{"compound": "Nb2Se", "space_group": "P4/nmm, #129", "method": "rev-vdW-DF2", "ΔHf [eV per atom]": -0.5}
{"compound": "MgCd2Te2S", "space_group": "Cmc21, #36", "method": "r2SCAN+rVV10", "ΔHf [eV per atom]": -0.8}
{"compound": "Y3GaO", "space_group": "Cmcm, #63", "system": "(110) slab", "method": "r2SCAN", "electron work function [eV]": 2.8}
{"compound": "chalcopyrite magnesium silicon arsenide", "method": "HSE06", "calculated minimum vertical gap between the valence and conduction bands [eV]": 1.80, "calculated fundamental gap including spin–orbit effects [eV]": 1.75, "measured": "band gap = 1.83 eV, optical gap = 1.83 eV (at an unstated temperature)"}
{"compound": "Cd3Te2Se", "space_group": "Cc, #9", "system": "Br(Se)", "method": "a hydrogen-like model (on r2SCAN+rVV10's band mass)", "remark": "a hydrogen-like estimate", "donor ionisation energy (EC − ED) [eV]": 0.01, "deepest defect level measured from the nearest band edge [eV]": 0.01}
{"compound": "Sr2YTaO6", "space_group": "I4/m", "method": "r2SCAN", "ρ [g/cc]": 6.36, "decomposition energy ΔEd (compound minus competing phases) [meV/atom]": 16, "E_coh per atom [eV per atom]": 6.73}
{"compound": "Ag3BiTe4", "space_group": "P2/m", "system": "(001) surface", "method": "r2SCAN+rVV10", "electron work function [eV]": 5.4}
{"compound": "Ti3NbO", "space_group": "Pm-3m, #221", "method": "r2SCAN", "ΔHf [eV per atom]": -1.2}